First-principles data

compound  symmetry  system  theory  remark  result  experiment
CuMnO2  P4/mmm  at 6 GPa  GGA-PBE  -  theoretical band gap 0.00 eV  -
ordered Mg0.5Zn0.5O  Pmmn, orthorhombic  +2% biaxial strain in the (010) plane  GGA-PBEsol  -  lattice constant a 3.068 Å; lattice constant b 4.168 Å; lattice constant c 6.107 Å; density 5.174 g/cm³; mean distance to the nearest neighbour 2.084 Å; shortest distance from Zn to its first shell of neighbours 2.084 Å  -
ordered Sn0.125Si0.875  P-43m, cubic  -0.5% biaxial strain in the (001) plane  PET-OMAD-S (machine-learned potential)  -  volume 21.5 Å³ per atom  -
ordered In0.5Ga0.5S  -  2D sheet, on the lattice of InGaSe2  rSCAN  -  mean electron effective mass 0.21 electron masses  -
Al8CoCu2Ni5  Cmmm, orthorhombic  -  PET-OMat-S (machine-learned potential)  -  formation energy -0.54 eV per atom  -
Ti3Nb2VN6  Amm2  -1.5% biaxial strain in the (001) plane  r²SCAN  -  longest distance from V to its first shell of neighbours 2.090 Å; strain normal to the (001) plane 0.863 %  -
boron nitride  Fmm2, orthorhombic  -2% uniaxial strain along [001]  r²SCAN  -  theoretical smallest direct gap 5.274 eV  BN (hexagonal (h-BN), P63/mmc): smallest direct gap 6.4 eV (film, 300 K, photocurrent spectroscopy)
cryolite-type sodium hexafluoroyttrate  -  -  GGA-PBEsol  -  volume 14.2 Å³ per atom  -
rubidium tungstate  C2/m, monoclinic  +2.25% biaxial strain in the (001) plane, other dimensions held  GGA-PBEsol  -  mean distance to the nearest neighbour 2.082 Å; shortest distance from O to its first shell of neighbours 1.785 Å; longest distance from O to its first shell of neighbours 1.786 Å  -
InAlO3  R32  -  GGA-PBEsol  -  elastic constant C33 275.2 GPa; elastic constant C44 82.36 GPa; Poisson's ratio (Hill average) 0.302; longitudinal speed of sound in a polycrystal 7.304 km/s; transverse speed of sound in a polycrystal 3.893 km/s; elastic Debye temperature 586.7 K  -
NbO5Ta  P2/m, monoclinic  -1% biaxial strain in the (100) plane  CHGNet 0.3.0 (machine-learned potential)  -  volume 18.0 Å³ per atom  -
O2PbSnTe  I4mm, tetragonal  -  SevenNet-l3i5 (machine-learned potential)  -  lowest optical phonon at the zone centre (negative if imaginary) 29.10 cm⁻¹  -
ordered Tl2Ga0.5Al0.5Sb3  Pm, monoclinic  -  PET-OMat-S (machine-learned potential)  -  lowest optical phonon at the zone centre (negative if imaginary) 13.64 cm⁻¹  -
BaSrTi2O6  R3m  -  r²SCAN  -  formation energy -3.43 eV per atom  -
Ag5CuSn2  Pm  +0.8% biaxial strain in the (001) plane  r²SCAN  -  theoretical band gap 0.00 eV  -
ilmenite-type MgSnO3  R-3  -1.5% biaxial strain in the (0001) plane  GLLB-SC  doubtful  hole mass (harmonic mean over directions) 2.045 m_e  -